Cs2HgPo2 [C2/m], +1.5% uniaxial strain along [001] | DFT-HSE06 | theoretical Eg 1.45 eV
iron disilicide [Fm-3m], +1.2% biaxial strain in the (001) plane | DFT-PBEsol | theoretical Eg 0.00 eV; vs experiment: unstrained FeSi2 (β, Cmce): band gap = 0.85 eV (direct)
ScZrGe4 [F-43m] | r²SCAN+SOC | theoretical Eg 0.00 eV
CaSnF6 [C2/m] | mBEEF | theoretical Eg 6.45 eV
ordered W0.5Mo0.5Si1.75Ge0.25 [I4mm], at 3 GPa | DFT-HSE06 | theoretical Eg 0.00 eV
SrCa2F6 [P-31m] | B3LYP+SOC | theoretical Eg 9.05 eV
zinc monosulfide [P63mc], +3% biaxial strain in the (0001) plane, other dimensions held | DFT-PBEsol | theoretical Eg 1.76 eV; vs experiment: unstrained ZnS (phase not stated): band gap = 3.68 eV (300 K)
magnesium boronitride [P4/mmm], -3% biaxial strain in the (001) plane, other dimensions held | rVV10 | theoretical Eg 0.45 eV
LaCu2BiO2Se2 [P4mm], +1.5% biaxial strain in the (100) plane | LC-ωPBE | theoretical Eg 5.29 eV
ordered AgZnAl0.5Ga0.5Se3 [P1] | r²SCAN50 | theoretical Eg 3.99 eV
Ge4Sn3C [Pm] | DFT-r2SCAN | theoretical Eg 0.00 eV
indium orthotantalate [F-43m] | DFT-HSE06 | theoretical Eg 5.80 eV
Pb2SeTe [P-6m2] | HISS+SOC | theoretical Eg 0.19 eV; vs experiment: PbSe0.5Te0.5 (alloy, Fm-3m): band gap = 0.3 eV (300 K, optical gap)
Pd4Mo [R-3m] | DFT-HSE06 | theoretical Eg 0.00 eV
ordered Cs3AuI0.5Br1.5 [C2] | DFT-HSE06 | theoretical Eg 3.78 eV
InAl3N3P [Pm], -0.75% biaxial strain in the (001) plane | r²SCANh | theoretical Eg 0.76 eV
PdPt5 [C2/m] | r²SCAN+SOC | theoretical Eg 0.00 eV
ordered Hg0.5Zn0.5S0.5Se0.5 [P3m1], +1% biaxial strain in the (0001) plane | DFT-HSE06 | theoretical Eg 0.82 eV
ordered SrGe2Sb1.5As0.5 [Cm] | DFT-PBEsol (remark: doubtful: the gap is so narrow that the bands may be crossed or inverted) | theoretical Eg 0.11 eV
scandium sesquiselenide [P-3m1] | mBEEF | theoretical Eg 1.62 eV; vs experiment: Sc2Se3 (Fddd): band gap = 2.13 eV
greenockite (cadmium monosulfide), +4.5% biaxial strain in the (0001) plane | mBJ | theoretical Eg 2.52 eV; vs experiment: unstrained CdS (P63mc): band gap = 2.4 eV (295 K)
Cu2SnCl6 [R3] | HSE06+D3(BJ) | theoretical Eg 2.41 eV
HfTiVN3 [Imm2] | DFT-PBEsol | theoretical Eg 0.00 eV
Li2TlAsI6 [R-3] | evGW0@r²SCAN | theoretical Eg 3.22 eV
Mo2Ru3Ni [P3m1] | DFT-PBEsol | theoretical Eg 0.00 eV
Pb3SnS4 [R-3m], at 2 GPa | PBEsol0+SOC (remark: doubtful: the k-mesh, or the interpolation on it, may be too coarse) | theoretical Eg 0.50 eV
chromium dinitride [P-6m2] | DFT (LDA) | theoretical Eg 0.62 eV
Ta2W2Ru [I4/mmm] | DFT (LDA) | theoretical Eg 0.00 eV
ordered Ta2W0.5Mo0.5Ag [Amm2], on the lattice of Ta4WMoRu2 | AM05 | theoretical Eg 0.00 eV
ordered AlP0.75Sb0.25 [P3m1], on the lattice of Ga4P3Sb | PBE0-1/3 | theoretical Eg 1.98 eV
Cs2AgAs [Cmcm] | HISS+SOC | theoretical Eg 1.80 eV
CaIn2As2 [R-3m] | GW (G0W0@r²SCAN) | theoretical Eg 0.48 eV